Computed values

With vdW-DF3-opt2, we obtain for Te_Se (site 2 of 2) in Cd5Zn5S8Se2 (Cm) (1 out of 4) a theoretical widest DOS gap near the Fermi level EF of 0.730 eV and a theoretical HOMO-LUMO gap of 0.730 eV. Calculations on a neutral Zn-on-Mg antisite (site 2 of 2) in Mg3ZnO4 (C2/c) (32-atom cell) with r²SCAN+D4 yield a theoretical widest DOS gap near the Fermi level EF of 3.694 eV and a theoretical HOMO-LUMO gap of 3.694 eV. With LC-ωPBE, we obtain for neutral V_S (site 3 of 3) in La3CrAlS7 (P63) (24-atom simulation cell) a theoretical widest DOS gap near the Fermi level EF of 6.185 eV, a theoretical HOMO-LUMO gap of 6.185 eV, a net magnetic moment of the simulation cell (spin only) of 8 μ_B and a maximum local spin moment of 3.588 μ_B. With AM05, we obtain for Ga substituting for Ge in YAlGeO5 (Pbam) (1 in 4) a theoretical widest DOS gap near the Fermi level EF of 4.074 eV and a theoretical HOMO-LUMO gap of 0.000 eV. With vdW-DF2, we obtain for InAlSe3 (Cmc21) a theoretical widest DOS gap near the Fermi level EF of 1.089 eV and a theoretical HOMO-LUMO gap of 1.089 eV. With HISS+SOC, we obtain for In_Al in Ga3AlN4 (Fmm2) (1 out of 4) a theoretical widest DOS gap near the Fermi level EF of 4.157 eV and a theoretical HOMO-LUMO gap of 4.157 eV. In experiments on Ga3AlN4 (alloy, P63mc), the band gap is 3.95 eV (film, 106 nm, 300 K, spectroscopic ellipsometry). Calculations on Cs_Ba in hexagonal perovskite BaNiO3 (1 out of 6) with vdW-DF-cx yield a theoretical widest DOS gap near the Fermi level EF of 1.069 eV and a theoretical HOMO-LUMO gap of 0.000 eV. With DFT-r2SCAN, we obtain for Se_Sb (site 2 of 2) in Ga5As2Sb3 (I-4m2) (1 out of 9) a theoretical widest DOS gap near the Fermi level EF of 0.269 eV and a theoretical HOMO-LUMO gap of 0.000 eV. With DFT-HSE06, we obtain for neutral V_Ga (site 3 of 4) in Ga2PAs (Pmc21) (32-atom simulation cell) a theoretical widest DOS gap near the Fermi level EF of 1.344 eV. In experiments on undoped Ga2PAs (alloy, F-43m), the band gap is 2.0 eV (300 K). With HISS, we obtain for Sb_P (site 4 of 5) in In5GaP5As (P3m1) (1 out of 20) a theoretical widest DOS gap near the Fermi level EF of 1.170 eV and a theoretical HOMO-LUMO gap of 1.170 eV. With DD-RSH-CAM, we obtain for ilmenite ZnSnO3 a theoretical widest DOS gap near the Fermi level EF of 4.721 eV and a theoretical HOMO-LUMO gap of 4.721 eV. Experimentally, it has a band gap of 3.7 eV (powder, optical absorption). Calculations on a neutral Zn-on-Cd antisite (site 1 of 3) in Cd3ZnSe3Te (Pm) (32-atom cell) with DFT-HSE06 yield a theoretical widest DOS gap near the Fermi level EF of 1.504 eV and a theoretical HOMO-LUMO gap of 1.504 eV. With HSEsol, we obtain for neutral Si_Ge in GeSiO4 (P-421m) (24-atom simulation cell) a theoretical widest DOS gap near the Fermi level EF of 5.234 eV and a theoretical HOMO-LUMO gap of 5.234 eV. Calculations on Al substituting for B in Tl3BS3 (P21/m) (1 in 4) with CAM-B3LYP yield a theoretical widest DOS gap near the Fermi level EF of 3.893 eV and a theoretical HOMO-LUMO gap of 3.893 eV. Calculations on neutral V_Hg (site 1 of 2) in MgHg2Zn5S8 (P3m1) (48-atom simulation cell) with r²SCAN+D3(BJ)-ATM yield a theoretical widest DOS gap near the Fermi level EF of 1.136 eV and a theoretical HOMO-LUMO gap of 0.000 eV. Calculations on HfGe3Si2N8 (C2/m) with DFT-HSE06 yield a theoretical widest DOS gap near the Fermi level EF of 2.410 eV and a theoretical HOMO-LUMO gap of 2.410 eV. With LC-ωPBE, we obtain for beta-HgS (F-43m) a theoretical widest DOS gap near the Fermi level EF of 4.984 eV and a theoretical HOMO-LUMO gap of 4.984 eV. Experiment gives HgS (F-43m) an optical gap of 0.54 eV (film, absorption edge from transmission and reflection). Calculations on neutral V_Pd (4-fold site) in Pd3ZnO6 (Cmmm) (40-atom simulation cell) with DFT-HSE06 (remark: doubtful) yield a theoretical widest DOS gap near the Fermi level EF of 0.557 eV. With DFT-HSE06, we obtain for F_O (next to 1 Fe) in K2NaFeO3 (Cmme) (1 out of 12) a theoretical widest DOS gap near the Fermi level EF of 2.839 eV, a theoretical HOMO-LUMO gap of 2.839 eV, a net magnetic moment of the simulation cell (spin only) of 1 μ_B and a maximum local spin moment of 3.863 μ_B. Calculations on Ti_Te (site 4 of 5) in Ga7Te10 (R32) (1 out of 20) with DFT-r2SCAN yield a theoretical widest DOS gap near the Fermi level EF of 0.435 eV and a theoretical HOMO-LUMO gap of 0.435 eV. With DFT-HSE06, we obtain for Ag substituting for Sn in Pb5SnS5Te (P3m1) (1 in 4) a theoretical widest DOS gap near the Fermi level EF of 0.468 eV and a theoretical HOMO-LUMO gap of 0.000 eV. With rMS-RPBEl, we obtain for Sn_S (site 1 of 2) in Sc2S3 (Fddd) (1 out of 24) a theoretical widest DOS gap near the Fermi level EF of 0.756 eV and a theoretical HOMO-LUMO gap of 0.096 eV. When undoped Sc2S3 (Fddd) is measured, the band gap is 2.53 eV (powder, diffuse reflection spectroscopy). Calculations on neutral Pb_Te (next to 3 K, 1 Pb and 2 Zr) in K2PbZrTe4 (P2/m) (32-atom simulation cell) with DD-r²SCANH yield a theoretical widest DOS gap near the Fermi level EF of 0.993 eV and a theoretical HOMO-LUMO gap of 0.993 eV. With EV93, we obtain for neutral V_Ga (site 8 of 8) in Ga4NP3 (Cm) (32-atom simulation cell) a theoretical widest DOS gap near the Fermi level EF of 0.852 eV and a theoretical HOMO-LUMO gap of 0.000 eV.